Calculated properties

CaNb$_3$O$_6$ in Immm by r2SCAN meta-GGA => formation energy per atom -2.88 eV atom⁻¹
Cd$_2$Hf$_3$O$_8$ in C2/m by r2SCANh => formation energy per atom -2.94 eV atom⁻¹
RaPb$_4$WO$_8$ in P2/c by r2SCAN meta-GGA => formation energy per atom -1.87 eV atom⁻¹
RbHgInF6 in Pmmm by r2SCAN+rVV10 => formation energy per atom -2.44 eV atom⁻¹
KNaCrO4 in P-3 by r2SCAN meta-GGA => formation energy per atom -2.08 eV atom⁻¹
strontium tantalum oxynitride (SrTaO$_2$N) in Pmc2$_1$ by r2SCANh => formation energy per atom -2.69 eV atom⁻¹
lithium disilicate (Li$_2$Si$_2$O$_5$) in C2/c by r2SCAN meta-GGA => formation energy per atom -2.83 eV atom⁻¹; vs lab value: Li2Si2O5 (Ccc2): formation enthalpy -2560 kJ/mol (powder, 298.15 K, hydrofluoric acid solution calorimetry)
Li$_4$VO$_2$F$_3$ in P6$_3$/mmc by r2SCAN+rVV10 => formation energy per atom -2.97 eV atom⁻¹
SrCa$_2$Bi$_2$ in Pnma by r2SCANh => formation energy per atom -1.09 eV atom⁻¹
MnZnP in P4/nmm by r2SCAN meta-GGA => formation energy per atom -0.32 eV atom⁻¹
NiPdSi in P$\bar{6}$2m by r2SCAN meta-GGA => formation energy per atom -0.61 eV atom⁻¹
CsTlHfO$_3$ in Ama2 by r2SCAN meta-GGA => formation energy per atom -2.38 eV atom⁻¹
Ni6AlSe2 in I-4m2 by DFT (PBE) => formation energy per atom -0.20 eV atom⁻¹
RbAlSiO4 in Pna21 by r2SCAN meta-GGA => formation energy per atom -3.02 eV atom⁻¹
K2PtAs2 in Cmcm by DFT (PBE) => formation energy per atom -0.52 eV atom⁻¹
AgF₅Mn in C2/c, #15 by r2SCAN meta-GGA => formation energy per atom -2.26 eV atom⁻¹
BaSi$_2$S$_5$ in R$\bar{3}$c by r2SCAN meta-GGA => formation energy per atom -1.29 eV atom⁻¹
Fr$_2$TaOF$_5$ in Cm by r2SCAN+rVV10 => formation energy per atom -3.35 eV atom⁻¹
PrRuTcO$_6$ in P312 by r2SCAN meta-GGA => formation energy per atom -2.04 eV atom⁻¹
Rb$_2$BeO$_2$ in Ibam by r2SCAN meta-GGA => formation energy per atom -1.87 eV atom⁻¹
TlP4Cl in P21/m by r2SCAN+rVV10 => formation energy per atom -0.35 eV atom⁻¹
Ag$_2$CuNbSe$_4$ in I222 by r2SCAN meta-GGA => formation energy per atom -0.51 eV atom⁻¹
BaZnBi$_2$ in Imm2 by r2SCAN meta-GGA => formation energy per atom -0.62 eV atom⁻¹
KScV$_3$O$_5$ in R3m by r2SCAN+U => formation energy per atom -2.42 eV atom⁻¹
Ca$_5$Ir$_3$O$_{12}$ in P$\bar{6}$2m by DFT (PBE) => formation energy per atom -1.94 eV atom⁻¹
MnMoCl$_5$ in C222$_1$ by r2SCAN+U+rVV10 => formation energy per atom -1.36 eV atom⁻¹
NaCl-type thallium bromide by DFT (PBE) => formation energy per atom -0.88 eV atom⁻¹; vs lab value: TlBr (Pm-3m): formation enthalpy -41.5 kcal/mol, or -0.9 eV/atom (298 K)
Li$_7$YbBi$_3$ in I4mm by r2SCAN+rVV10 => formation energy per atom -0.65 eV atom⁻¹
ZrI3 in C2/c by r2SCAN+D4 => formation energy per atom -1.09 eV atom⁻¹; vs lab value: ZrI3 (phase not stated): formation enthalpy -397.48 kJ/mol (298 K)
Ac$_2$Ir$_2$In in C2/c by r2SCAN meta-GGA => formation energy per atom -0.70 eV atom⁻¹
Mo$_3$S$_4$ in R$\bar{3}$ by r2SCAN meta-GGA => formation energy per atom -0.79 eV atom⁻¹
potassium auride (KAu) in Pm$\bar{3}$m by DFT (PBE) => formation energy per atom -0.28 eV atom⁻¹